Computed values

[vdW-DF-cx] rutile-type CoF2: net moment = 1.00 μB/atom
[BEEF-vdW] Y2CuAgO4 (P-3m1, no. 164), superlattice with a 2 + 2 repeat: volume = 16.5 Å³/atom
[PBEsol+DMFT] Ag2AlFeS4 (I-4): largest lasting moment of a d shell in the paramagnet = 3.336 μB, largest instantaneous moment of a d shell = 3.430 μB
[DFT-r2SCAN] Pt2Mo-type VNi2 (Immm): volume = 11.1 Å³/atom; vs lab value: volume 11.57 Å³/atom (diffraction)
[PBEsol+DMFT] Hf8VMo (P2/m, no. 10), superlattice with a 1 + 1 repeat: largest lasting moment of a d shell in the paramagnet = 1.876 μB, largest instantaneous moment of a d shell = 2.508 μB
[DFT-HSE06] Hf2ZrTiN2 (P2/m), 2 + 2 superlattice: volume = 15.0 Å³/atom
[vdW-DF2] Mg3ZnSe4 (P-43m, no. 215): hole mass (harmonic mean over directions) = 0.411 m_e, shear modulus (Hill average) = 19.05 GPa, Young's modulus (Hill average) = 49.89 GPa, elastic constant C11 = 58.88 GPa, elastic constant C12 = 35.88 GPa, elastic constant C44 = 26.73 GPa
[MACE-MPA-0 (machine-learned potential)] TaTiCo2Pt2Al2 (Pmm2, no. 25), superlattice with a 1 + 1 repeat: elastic Debye temperature = 332.6 K
[vdW-DF-cx] V2RuPt (Pmmm, no. 47), superlattice with a 3 + 3 repeat: density of states within about 0.4 eV of the Fermi level = 1.144 states/eV per atom
[r²SCAN+rVV10] CrSCl, sheet: net moment = 1.00 μB/atom
[DFT-r2SCAN] delafossite AgAlO2 (R-3m, no. 166): mean electron mass = 0.51 m_e
[DFT-HSE06] Rh2BiSbS2 (P21), 2 + 2 superlattice: volume = 18.7 Å³/atom